Crystal	Space group	System	Method	Remark	Volume per atom [Å³/atom]	measured
La3Ni2B2N3	I4/mmm	+1.2% biaxial strain in the (001) plane	MACE-MPA-0 (machine-learned potential)	-	14	unstrained La3Ni2B2N3 (I4/mmm): volume 14.30 Å³/atom (diffraction)
Sc4InN5	I4/mmm, no. 139	-	r²SCAN	-	12	-
In4LiF5	R-3m, no. 166	-	WC	-	15	-
GeSnO4	Cmmm, no. 65	-	r²SCAN	-	11	-
Li2LaNdO4	I-4m2, no. 119	-	MACE-MPA-0 (machine-learned potential)	-	16	-
HfNbAlC	P-6m2, no. 187	P-6m2 order with 0% unlike pairs	MACE-MPA-0 (machine-learned potential)	-	16	-
wurtzite MgTe	P63mc	-	PET-OMAD-S+D3(BJ) (machine-learned potential)	-	32	volume 32.42 Å³/atom (diffraction)
rock-salt indium monophosphide	Fm-3m, no. 225	-	r2SCAN+SOC	-	21	InP (F-43m): volume 25.41 Å³/atom (diffraction)
Pb2BiNbO6	Pmm2	-	LDA	-	16	-
TiHf2C2N	I4mm, no. 107	-1.5% uniaxial strain along [110]	MACE-MPA-0 (machine-learned potential)	-	11	-
ZnSiN2	R-3m	-	PET-OMAD-S+D3(BJ) (machine-learned potential)	-	8	-
W2SSe3	P2/m, no. 10	+1% biaxial strain in the (001) plane	PBE+D3(BJ)	-	20	-
HfZr6RuN8	P2/m, no. 10	-	PBEsol	-	11	-
beta-tin-type indium monoantimonide	-	-	PBE+D3(BJ)	-	27	InSb (F-43m): volume 34.12 Å³/atom (diffraction)
In3Ga2P2As3	R3m, no. 160	at 3 GPa	PET-MAD-S 1.6 (machine-learned potential)	-	24	-
MgCd2ZnO4	P3m1, no. 156	-	revPBE	-	15	-
BaZrGe2O7	Imma, no. 74	-	PBEsol	-	12	-
rock-salt gallium monoarsenide	-	-	PBE	-	20	GaAs (F-43m): volume 22.59 Å³/atom (diffraction)
AlBP2	R3m, no. 160	-	MACE-MPA-0 (machine-learned potential)	-	16	-
titanium orthosilicate	Pmma, no. 51	+2.25% biaxial strain in the (001) plane	rigid-ion Morse (force field)	-	20	-
NbWSe4	P-6m2, no. 187	-	vdW-DF	-	24	-
alpha-titanium	P63/mmc, no. 194	-	PET-OMAD-S (machine-learned potential)	-	17	volume 17.66 Å³/atom (diffraction)
InGa3O6	Cm, no. 8	-	MACE-MPA-0 (machine-learned potential)	-	12	-
silver aluminium oxide	R3m, no. 160	-	PBE	-	11	AgAlO2 (P63/mmc): volume 11.09 Å³/atom (diffraction)
HfTa5N6	P-6m2	-	MACE-MPA-0 (machine-learned potential)	-	11	-
MgCu2O3	Cmc21	-	MACE-MPA-0 (machine-learned potential)	-	12	MgCu2O3 (Pmmn): volume 9.94 Å³/atom (diffraction)
inverse perovskite Ba3PbO	Pm-3m	-	rSCAN	-	33	volume 32.54 Å³/atom (diffraction)
Ga3P2As	P3m1	-	rSCAN	-	21	-
Ba2CeWS6	P4/mmm, no. 123	-	PBEsol	-	25	-
Rb4PtPdF12	R-3m, no. 166	-	PBE	-	19	-
ScTaCl8	P2, no. 3	-1% biaxial strain in the (001) plane	PBE+D3(BJ)	doubtful	26	-
GeSiO4	C2/m	at 3 GPa	PBEsol	-	9	-